{"compound": "cubic In7Al", "space_group": "Fm-3m", "method": "r2SCAN meta-GGA", "volume [Å³/atom]": 25.1}
{"compound": "cubic TiSe", "space_group": "Pm-3m", "method": "SG4", "volume [Å³/atom]": 15.7, "observed": "TiSe (P63/mmc): volume 17.06 Å³/atom (diffraction)"}
{"compound": "AuGaTe2", "space_group": "I-42d", "method": "vdW-DF3-opt2", "volume [Å³/atom]": 30.5}
{"compound": "Ag2ZnCl4", "space_group": "I-4", "method": "PET-OMAD-S (machine-learned potential)", "volume [Å³/atom]": 24.9}
{"compound": "orthorhombic CdZn3S4", "space_group": "Amm2", "method": "r2SCAN-L", "volume [Å³/atom]": 21.1}
{"compound": "monoclinic SrCaYAgSe4", "space_group": "P2/m", "method": "GGA-PBEsol", "volume [Å³/atom]": 25.3}
{"compound": "monoclinic In4Se5S", "space_group": "Cm", "method": "DFT-LDA", "volume [Å³/atom]": 24.0}
{"compound": "trigonal Ba3Zr2PbO9", "space_group": "P-3m1", "system": "(0001) biaxial strain, ε = -1.5%", "method": "GGA-PBEsol", "volume [Å³/atom]": 14.6}
{"compound": "monoclinic Mg2Ge2PBi3", "space_group": "C2", "method": "vdW-DF-cx", "volume [Å³/atom]": 31.3}
{"compound": "B19 TiPt", "space_group": "Pmma", "method": "BEEF-vdW", "volume [Å³/atom]": 15.8, "observed": "TiPt (Pm-3m): volume 16.26 Å³/atom (diffraction)"}
{"compound": "orthorhombic Mg3HgTe4", "space_group": "Cmmm", "method": "GGA-PBEsol", "volume [Å³/atom]": 26.5}
{"compound": "orthorhombic CuSe", "space_group": "Pmmn", "method": "DFT-LDA", "volume [Å³/atom]": 17.2, "observed": "CuSe (P63/mmc): volume 19.31 Å³/atom (diffraction)"}
{"compound": "orthorhombic Ga3AlP4", "space_group": "Pmm2", "method": "BEEF-vdW", "volume [Å³/atom]": 21.0}
{"compound": "cubic MgTe", "space_group": "Fm-3m", "system": "pressurized to 1 GPa", "method": "GAM", "volume [Å³/atom]": 27.1, "observed": "MgTe (P63mc) at ambient pressure: volume 32.42 Å³/atom (diffraction)"}
{"compound": "trigonal W2TiSiC4", "space_group": "P3m1", "system": "(0001) biaxial strain, ε = -1%", "method": "GGA-PBEsol", "volume [Å³/atom]": 11.9}
{"compound": "Pd7Cd", "space_group": "Fm-3m", "method": "MACE-MPA-0 (machine-learned potential)", "volume [Å³/atom]": 16.0}